r²SCAN predicts that ordered CdTe0.8S0.2 (#82) has a volume per atom of 33.0 Å^3/atom.

r²SCAN gives Ce4FN3 (#65) a volume per atom of 16.5 Å^3/atom.

r2SCAN+rVV10 predicts that ordered Mg0.4Zn0.6Se0.2S0.8 (#8) has a volume per atom of 21.2 Å^3/atom.

r²SCAN gives V2P (Pnma) a volume per atom of 12.6 Å^3/atom.

In the lab, MgTe (P63mc) shows a volume of 33.00 Å³/atom (diffraction). HSE predicts that wurtzite magnesium telluride has a volume per atom of 33.8 Å^3/atom.

r²SCAN gives GeSSc2 (#141) a volume per atom of 19.4 Å^3/atom.

r²SCAN predicts that B2NiW (#62) has a volume per atom of 9.1 Å^3/atom.

r2SCAN+rVV10 predicts that beta-germanium(IV) nitride has a volume per atom of 12.3 Å^3/atom.